First-principles data

[PBEsol] CdO in I4/m, +3.6% uniaxial strain along [100]: calculated VBM–CBM gap = 0.2 eV [experiment: unstrained CdO (phase not stated): band gap = 0.84 eV (low-temperature data where available)]
[r2SCAN] YSc2AlInN5 in Cm: average distance from In to its 6 nearest neighbors = 2.327 Å, average distance from Al to its 6 nearest neighbors = 2.174 Å
[GW (G0W0@r²SCAN)] Al7P2As3Sb2 in R3m: calculated minimum vertical band gap = 1.657 eV
[PBEsol] RbAuH2I4 in I222: lowest optical phonon frequency at Γ (imaginary shown as negative) = 10.77 cm^-1, average high-frequency dielectric constant = 4.745, n_avg (long-wavelength limit, mean over directions) = 2.178
[HSE06] As2O2Se in I4/mmm (remark: without LO-TO splitting): highest optical phonon frequency at Γ = 464 cm^-1
[HSEsol+SOC] Sc2AuAg in P4/mmm: density of states N(E) averaged over approximately E_F ± 0.2 eV = 0.552 states/eV per atom, average Fermi velocity = 5.976 10⁵ m/s
[PET-OMAD-S (machine-learned potential)] LiScS2 in P-3m1: formation energy per atom = -1.8 eV atom⁻¹
[PBEsol] Zr2VMn in R-3m: density of states N(E) averaged over approximately E_F ± 0.4 eV = 1.272 states/eV per atom, modulus of rigidity (Hill average) = 41.51 GPa, Young's modulus (Voigt–Reuss–Hill average) = 112.8 GPa, stiffness matrix element C11 = 183.9 GPa, stiffness matrix element C12 = 102.3 GPa, stiffness matrix element C13 = 111.2 GPa
[rev-vdW-DF2] CaLa2AgAl3Ge2 in Amm2: atomic volume = 23 Å³ per atom
[BEEF-vdW] PtTe in Cmcm: atomic volume = 23 Å³ per atom [experiment: PtTe (P63/mmc): volume = 19.93 Å³/atom (diffraction)]
[PBEsol] NiPdAu2Sb8 in I4/mmm: density of states N(E) averaged over approximately E_F ± 0.4 eV = 0.410 states/eV per atom
[HSE06] Ta5MoN6 in P-62m: calculated VBM–CBM gap = 0.0 eV
[MACE-MPA-0 (machine-learned potential)] K2NiF4-type Rb2MgF4 in I4/mmm, +2% uniaxial strain along [100]: lowest optical phonon frequency at Γ (imaginary shown as negative) = 74.35 cm^-1
[PET-MAD-S 1.6 (machine-learned potential)] L12 TaCo3 (remark: without LO-TO splitting): highest optical phonon frequency at Γ = 262 cm^-1
[AM05] TaNbGe2Si2 in C2/m (remark: doubtful: it includes the strain energy of another functional's geometry): formation energy per atom = -0.4 eV atom⁻¹
[SCAN] Mg3Zn2Se5 in I-4m2: atomic volume = 25 Å³ per atom
[HISS] SrAl2HfO6 in R3: bulk modulus = 179 GPa
[SevenNet-0 (machine-learned potential)] AcAg2BSe3S in P1: bulk modulus = 49 GPa
[r2SCAN] BaPt2Cd in R-3m: density of states N(E) averaged over approximately E_F ± 0.2 eV = 0.444 states/eV per atom, average Fermi velocity = 6.652 10⁵ m/s
[PBEsol] InAl3P4 in Amm2: calculated VBM–CBM gap = 1.3 eV
[LDA] BaHfP2 in C2/m: density of states N(E) averaged over approximately E_F ± 0.4 eV = 0.223 states/eV per atom
[PBEsol] CuAg2Al3O6 in C2/m: polycrystalline shear wave velocity = 3.436 km s⁻¹, Debye temperature (elastic) = 521.7 K
[r2SCAN] Ru5PdSi4 in P4/mmm, keeping the Ru5GeSi4 lattice: calculated VBM–CBM gap = 0.0 eV
[PET-OMAD-S (machine-learned potential)] Cs2HgPbSe4 in I-4: atomic volume = 36 Å³ per atom